the reaction CH3C(C)CHC(C)CH3* → CH3C(C)CHC(C)CH2* + H* on Ru(0001); r2SCAN+rVV10//rev-vdW-DF2 (remark: not checked against measurements); reaction energy E$_{rxn}$, non-interacting separate adsorbates: -0.01 eV
alpha-GaN, fluorine-oxygen pair (F$_\text{i}$–O$_\text{N}$), charge +1, spin 1/2, about C1 symmetry, nucleus: Ga with 4 N at 1.95 to 1.96 Å, 2.7 Å from the atom with the most spin; r2SCAN on HSE06 geometries (remark: this charge is never the stable one); Voronoi spin population of the atom: -0.002 electrons
isolated neutral Mg–Rh atom pair, lowest electronic state found, the interaction energy over the bare nuclei's repulsion; scalar-relativistic r2SCAN (remark: not checked against measurements); screening function of the repulsive pair potential at 0.2 Å: 0.255; screening function of the repulsive pair potential at 0.25 Å: 0.195; screening function of the repulsive pair potential at 0.3 Å: 0.153; screening function of the repulsive pair potential at 0.35 Å: 0.124; screening function of the repulsive pair potential at 0.4 Å: 0.102; screening function of the repulsive pair potential at 0.45 Å: 0.0828
decomposition of adsorbed Al(acac)I into adsorbed AlI and adsorbed acetylacetonate on Al$_3$Sc(111) with Al/Sc termination, acac: acetylacetonate; harmonic transition-state theory on r2SCAN+rVV10//rev-vdW-DF2 (remark: the same calculation in rev-vdW-DF2 missed its lab check on barriers; DFT didn't follow the whole path); log10(k$_f$/s⁻¹) at 200 °C: 1.5; log10(k$_f$/s⁻¹) at 300 °C: 3.8; log10(k$_f$/s⁻¹) at 400 °C: 5.4; log10 k$_b$ (s⁻¹ per site, unit coverages) at 300 °C: 5.0
La-doped m-Hf$_{0.5}$Zr$_{0.5}$O$_2$ (P21/c), 6.25 cat% La, with 1.56% compensating O vacancies, clamped to the polar phase's (111) plane at +2% biaxial strain, in its own lowest orientation, one quasi-random Hf15Zr15La2O63 cell; LDA (remark: not checked against measurements); mean static dielectric constant at fixed strain: 20.2; ε$_⊥$ at constant strain (long axis ≈55°, twofold axis ≈55° to the film normal, normal within the obtuse monoclinic angle): 20.6; direction-averaged optical permittivity: 5.28; lowest principal static dielectric constant at constant strain: 17.5; intermediate principal value of the clamped static dielectric tensor: 21.0; ε$_{max}$^S (static, largest principal value): 22.2
wurtzite AlN with Be on 8.33% of the cation sites and Ge on 8.33% of the cation sites, stress-free, one quasi-random Al40Be4Ge4N48 cell; PBEsol; ε$_{11}$^S (static, ⊥ c): 8.74; static k value along c at fixed strain: 10.40
gas-phase reaction Rh(EtCp)(CO)2 + NH3 → Rh(NH2)(CO)2 + EtCpH; transition-state theory on CCSD(T)//PBE0-D3(BJ) (remark: not checked against measurements; the saddle lies below the separated products; the barrier from the reactants' complex may be much higher); log10 of the effective first-order rate constant in s⁻¹ for 100 Pa of coreactant at 200 °C: -12.5; log10 of the effective first-order rate constant in s⁻¹ for 100 Pa of coreactant at 300 °C: -9.9; log10 of the effective first-order rate constant in s⁻¹ for 100 Pa of coreactant at 400 °C: -8.1
Ta (No. 229), under a constant hydrostatic pressure of 8 GPa, in tension along [111], other stresses relaxed, stress and strain counted from the hydrostatic state; r2SCAN (remark: past the first instability in r2SCAN); H(ε = 22.5%) − H(ε = 0) in tension: 345.2 meV/atom; H(ε = 25%) − H(ε = 0) in tension: 413.0 meV/atom; H(ε = 27.5%) − H(ε = 0) in tension: 485.1 meV/atom; H(ε = 30%) − H(ε = 0) in tension: 560.6 meV/atom; H(ε = 32.5%) − H(ε = 0) in tension: 637.9 meV/atom; H(ε = 35%) − H(ε = 0) in tension: 716.5 meV/atom
*Al(C$_2$H$_5$)Cl$_2$ → *Al(C$_2$H$_5$)Cl + *Cl on the Al/Ir-terminated IrAl(110) facet; rev-vdW-DF2 (remark: this method missed its lab check); activation barrier relative to the adsorbed reactant: 0.31 eV; E$_{TS}$ relative to the gas-phase reactant: -1.73 eV
AlH2Cl adsorbed on W(110); detailed balance with unit sticking on r2SCAN+rVV10//rev-vdW-DF2 (remark: the same calculation in rev-vdW-DF2 missed its lab check on binding energies; some starts fell apart, so it may be short-lived); log10 of the thermal desorption rate constant k$_{des}$ in s⁻¹ at 200 °C: -23.7; log10 of the thermal desorption rate constant k$_{des}$ in s⁻¹ at 300 °C: -16.7; log10 of the thermal desorption rate constant k$_{des}$ in s⁻¹ at 400 °C: -11.9
Pt(111)/wz-Al$_{0.67}$Sc$_{0.33}$N(0001)/Pt(111) heterostructure under short-circuit conditions, 8 cation planes thick, ordered alloy with zigzag chains of the rarer cation, at -1% biaxial strain, fcc Pt strained to fit the film, abrupt single-domain model; TASK on r2SCAN+rVV10 geometries (remark: the same calculation in r2SCAN+rVV10 missed its lab check; includes any change in the interface's bonding); ΔΦ$_B$ for electrons (P away from electrode − P toward electrode): -0.37 eV
gas-phase dissociation InMe(PH3) → InMe + PH3; r2SCAN-D4//ωB97X-D3(BJ) (remark: not checked against measurements); bond dissociation energy at 0 K: 0.17 eV
Cl⁻ attack on a Zr(OH)$_3$-OZr(OH)$_3$ cluster representing ZrO$_2$ with Zr–O bond rupture in aqueous medium, 3 further explicit waters, etchant at 1 mol/L, a path on which the metal first binds the new group; PBE0-D3(BJ)/SMD//B3LYP-D4 (remark: this method missed its lab check; includes the metal's uptake of water; the metal may hold too few waters; forms with a further bridge, which can be much lower, were left out); ΔG of the reactant complex vs. separated reactants (25 °C): -42.3 kJ mol⁻¹; first transition-state free energy referenced to the reactants at infinite separation (zirconium–chlorine bond formation, 25 °C): -21.1 kJ mol⁻¹; Gibbs energy with respect to the infinitely separated reactants of the intermediate with the bond intact and a new group other than water coordinated to the metal at 25 °C: -48.1 kJ mol⁻¹; Gibbs energy of the Zr–O cleavage transition state (TS2) at 25 °C measured from the reactants at infinite separation: -3.3 kJ mol⁻¹; relative Gibbs energy of the post-reaction complex (25 °C, separated reactants as zero): -12.5 kJ mol⁻¹
bare (-111)-oriented monoclinic HfO$_2$ surface, ordered monolayer of the carboxylic acid C13H23F3O2 (R-COOH → RCOO* + H*, R = 12,12,12-trifluorododecyl, H* on a surface anion); BEEF-vdW on rev-vdW-DF2 geometries (remark: this kind of calculation missed its lab check); grafting density σ with the lower energy per molecule (tested at 2.29 and 4.58): 2.29 molecules/nm²
single Xe atom on free-standing nanoporous graphene (one hexagon of six C atoms removed, 6 pore-edge atoms substituted by N), in its physisorption well; r2SCAN+rVV10; distance from the midplane of the sheet: 2.42 Å; lateral separation from the defect centre: 0.00 Å; net Bader charge of xenon: 0.01 e; shortest guest–sheet Xe–N distance: 3.73 Å; largest atomic shift in the 2D host lattice: 0.01 Å; M$_{tot}$ (spin): 0.00 μ_B
interstitially incorporated Zn in amorphous Si$_3$N$_4$, Fermi level at mid-gap; r2SCAN+rVV10 on r2SCAN geometries (remark: not checked against measurements; a learned potential made the glass; no lower charge was tried; the guest binds to a flaw of the glass in some cells); energetically favored charge state: 0.00 e
reaction [Co(H$_2$O)$_6$]²⁺ + C$_3$H$_4$N$_2$ ⇌ [Co(C$_3$H$_4$N$_2$)(H$_2$O)$_5$]²⁺ + H$_2$O in aqueous solution, ligand, in any protonation state: pyrazole; ωB97M-V/SMD//B3LYP-D4 with 12 explicit outer waters (remark: this method missed its lab check; the method's mean absolute error on like measurements is 1.8 log units); log10 of the complex formation constant at 25 °C: 3.6; Δ$_r$G° at 25 °C: -20.8 kJ mol⁻¹
4-layer stack of InSe in AbbA CaaC BccB CbbC stacking, sites lettered from the bottom, anions in capitals; r2SCAN+rVV10 (remark: not checked against measurements); calculated band gap E$_g$: 1.18 eV
an isolated pair of neutral Y and Os atoms, lowest electronic state found, head-on collision, by centre-of-mass energy; scalar-relativistic LDA (remark: not checked against measurements; lacks spin-orbit coupling, which matters here); minimum interatomic separation R$_{min}$ in a collision at 1 eV: 1.651 Å; minimum interatomic separation R$_{min}$ in a collision at 3 eV: 1.611 Å; minimum interatomic separation R$_{min}$ in a collision at 10 eV: 1.515 Å; minimum interatomic separation R$_{min}$ in a collision at 30 eV: 1.368 Å; minimum interatomic separation R$_{min}$ in a collision at 100 eV: 1.154 Å
adsorbed Cl atom on Si-terminated tetragonal MoSi$_2$(112) in the presence of preadsorbed F (9.7 atoms nm⁻²), 1.24 nm² cell; rev-vdW-DF2 (remark: this method missed its lab check on clean surfaces; the surface itself rearranges; the layer rearranges into a higher form than its reference, and a lower one may exist; may include a further rebuilding of the surface); binding energy to the surface (negative if bound): -2.91 eV; adsorption energy difference from the bare surface (positive if weaker): 0.87 eV
InGaZnO$_4$ in the amorphous state, In atom (with a share of the trapped electrons; neighbours O at 2.17, 2.22 and 2.23 Å; nearest metal Zn at 2.58 Å; 1.42 Å from the defect) at an O vacancy holding one H (charge -1; as H on metal; the missing O was bonded to 1 In and 3 Zn; nearest metals In at 1.4 Å, Zn at 2.2 Å, Zn at 2.4 Å, Zn at 3.0 Å and In at 3.2 Å); r2SCAN (remark: such values missed their lab check, which had only other elements; a learned potential made the glass; metals trap two of the electrons, and in HSE06 such forms are almost never as stable as charge +1; includes a lasting rearrangement of the glass); ¹¹⁵In NMR quadrupolar coupling parameter C_Q: -284 MHz; electric-field-gradient (EFG) asymmetry η: 0.45
polar orthorhombic HfO$_2$ (space group 29) with a cation-site Ce fraction of 18.8%, stress-free, one quasi-random Hf26Ce6O64 cell; PBEsol; unit-cell parameter a: 5.279 Å; lattice parameter b: 5.106 Å; c-axis length: 5.128 Å
polar dissociation of an isolated TaHF molecule to TaH⁺ and F⁻ by electron impact; B2GP-PLYP-D3(BJ)//ωB97X-D3(BJ) (remark: not checked against measurements; a ground state's spin is unsure); thermodynamic threshold (T = 0 K): 10.21 eV
Hf substituting for Ga at the 180° domain wall on (10-10) in wurtzite GaN, the zigzag inversion boundary IDB*, charge +1, one defect per 99 Å² of wall, wall moving held flat; HSE06 on r2SCAN+rVV10 geometries (remark: not checked against measurements); intrinsic domain-wall motion barrier (no defect) for the same wall area: 3.425 eV
h-BN-like GaN with 4.17% Lu substitution on the cation sublattice, layers constrained to be planar, stress-free, one quasi-random Ga46Lu2N48 cell; PBEsol (remark: not checked against measurements); relative energy (wurtzite phase = 0): 432.1 meV per formula unit
Rh (No. 225), (111)-oriented surface; optB88-vdW//rev-vdW-DF2 (remark: not checked against measurements); electron work function: 5.43 eV [measured: work function = 5.4 eV (fcc, (111) face)]
the reaction CH3CHCH* → CH2CHCH* + H* on Si-terminated tetragonal WSi2(112); optB88-vdW//rev-vdW-DF2 (remark: the same calculation in rev-vdW-DF2 missed its lab check); activation barrier relative to the adsorbed reactant: 0.75 eV
gas-phase ion-pair formation e⁻ + InMeI2 → InMeI⁺ + I⁻ + e⁻; B2GP-PLYP-D3(BJ)//ωB97X-D3(BJ) (remark: not checked against measurements); thermodynamic threshold (T = 0 K): 6.56 eV
PH on β-Mo$_2$N(001) with both Mo and N atoms in the terminating layer; r2SCAN+rVV10//rev-vdW-DF2 (remark: the same calculation in rev-vdW-DF2 missed its lab check; the program warned about an electronic state); formation energy relative to PH$_3$(g) and H$_2$(g): -2.53 eV
H-capped silicon (100)-(2×1) surface, one H on each atom of the dimers, reaction Si-H* + MoO2Cl2 → Si-Cl* + MoHO2Cl at a full inhibitor layer of butylphosphonic acid (bound by BuPO3H2 + H* → PC4H10O3* + H2; 5.1 per nm²), less one molecule per cell,, 1.18 nm² cell, gas at 10 Pa; transition-state theory on r2SCAN+rVV10 (remark: not checked against measurements; from a constrained structure, not a true saddle; with estimated vibrations); Arrhenius activation energy of the surface reaction starting from the adsorbed state at 400 °C: 1.51 eV; log10 A (s⁻¹), reaction from the adsorbed state, 400 °C: 13.2; log10 of the first-order rate constant for reaction of the adsorbed species, in s⁻¹, at 400 °C: 1.9; log10(k_−1/s⁻¹) for the reverse step at 400 °C: 5.4; log10 of the reaction probability at 400 °C: -9.2
a-SiO$_2$ (4.1 F/nm²), etch step (*O)2SiF2 + CH3F(g) → (*O)SiF3 + *OCH3 (CH3F breaking the Si-O back bond), at the Si that starts bonded to F at 1.56, F at 1.58, O at 1.60 and O at 1.61 Å, whose 1.61 Å bond breaks, 1.45 nm² cell; r2SCAN+rVV10 (remark: this method missed its lab check on barriers; one patch of a glass that a learned potential made; one site of one small amorphous model; the surface is metastable, as it has a lower form); reaction barrier measured from the adsorbed initial state: 2.36 eV; E(TS) − E(separated reactants): 2.02 eV; reverse activation barrier: 2.34 eV; overall activation barrier ΔE‡ (largest uphill difference between any state and a subsequent one): 2.36 eV
the aqueous cleavage of the Mo-O bond of MoO2(OH)-OMoO2OH (a cluster model of MoO3) by H3PO4, 3 further explicit waters, etchant at 1 mol/L, a path on which the metal first binds the new group; r2SCAN-D4/SMD//B3LYP-D4 (remark: this method missed its lab check; the metal has fewer neighbors than in many solids, so may react far more easily than its film; the metal may hold too few waters; ωB97M-V's barriers on metals are below measured ones; forms with a further bridge, which can be much lower, were left out); Gibbs free energy barrier at 25 °C (largest rise from the reactants or any preceding minimum): 26.2 kJ mol⁻¹; log10 k (Eyring, per bond, k in s⁻¹, 25 °C, 1 M etchant): 8.2